DFT results

| crystal | symmetry | system | method | remark | result | experimental value |
|---|---|---|---|---|---|---|
| Na₂CsNbO₄ | No. 121 | biaxially strained by -3% in the (001) plane | DFT (PBEsol) | - | atomic volume 17 Å^3/atom | - |
| SnMoS₃Te | No. 156 | - | HSE06+D3(BJ) | - | atomic volume 21 Å^3/atom | - |
| ZrSSe | No. 156 | biaxially strained by +3% in the (0001) plane | r2SCAN+D3(BJ) | - | strain along the (0001) plane normal -1.473 % | - |
| Al₄AsTe₃ | No. 139 | - | HISS | - | density of states N(E) averaged over approximately E_F ± 0.2 eV 0.287 states/eV per atom | - |
| MnCo₃ | No. 166 | lattice parameters set to RuCo₃ values | HISS | - | net magnetic moment μ 2.5 μB per atom | unstrained Co0.75Mn0.25 (alloy, Fm-3m): saturation moment per atom = 0.5 μB (magnetisation) |
| Cd2HgZn3S6 | P3m1 | - | DFT (PBEsol) | - | atomic volume 22 Å^3/atom | - |
| Li₂CaLa₃Co₃Cu₃ | No. 5 | - | DFT (PBEsol) | doubtful: the cell and its end members may not have kept one structure | mixing enthalpy with respect to Amm2 CaLaCoCu and Amm2 LiLaCoCu 8.353 meV/atom | - |
| Rb₂KNaAu₄Se₂S₂ | No. 44 | - | DFT (PBEsol) | doubtful: the cell and its end members may not have kept one structure | mixing enthalpy with respect to Amm2 RbKAu₂SeS and Amm2 RbNaAu₂SeS 3.605 meV/atom | - |
| Cd₃HgSSeTe₂ | No. 8 | - | Stillinger-Weber (force field) | - | isotropic aggregate V_S 1.908 km s⁻¹; elastic Debye temperature θ_D 204.2 K | - |
| Mo₂S₂SeTe | No. 8 | biaxially strained by +2% in the (100) plane | LDA (VWN) | - | calculated bandgap 0.4 eV | - |
| Nb₅V₃Au₄ | No. 1 | - | HISS | - | atomic volume 17 Å^3/atom | - |
| SrZnC2O6 | R-3 | - | BLYP | - | elastic Debye temperature θ_D 378.9 K | - |
| Cu3PO4 | P-3m1 | - | rVV10 | without LO-TO splitting | highest phonon wavenumber at q = 0 (without LO–TO splitting) 961 1/cm | - |
| Cd₃Mg₃S₂Se₄ | No. 156 | - | HSE06 hybrid DFT | - | calculated minimum direct band gap 2.289 eV | - |
| ScY₂Ga₂N₅ | No. 160 | - | MN12-SX | - | calculated bandgap 2.4 eV | - |
| SrMg2In | F-43m | - | DFT-LDA | - | softest optical mode frequency at q = 0 (negative if unstable) 118.9 1/cm | - |
| TiHfGa₆ | No. 123 | - | DFT (PBEsol) | without LO-TO splitting | highest phonon wavenumber at q = 0 (without LO–TO splitting) 234 1/cm | - |
| AsSCl | P21/m | - | r2SCAN+D4 | - | atomic volume 23 Å^3/atom | - |
| TaNb₄ | No. 139 | - | vdW-DF-cx | - | calculated bandgap 0.0 eV | - |
| Nb2NiAl3 | P63/mmc | - | HSE06 hybrid DFT | - | bulk modulus B_0 170 GPa | - |
| Bi₃SbTe₄Br₄ | No. 8 | - | rVV10 | - | atomic volume 36 Å^3/atom | - |
| NbRuRhAl | I-4m2 | - | HSE06 hybrid DFT | - | calculated bandgap 0.0 eV | - |
| AgAlSiSe₄ | No. 82 | uniaxially strained by -1% along [001] | MS-B86bl | - | strain energy per atom 0.224 meV/atom; applied uniaxial stress (σ > 0 for tension) -0.260 GPa | - |
| Sr2GeSe3 | P-3m1 | - | r2SCAN meta-GGA | - | m_e* 0.28 m₀ | - |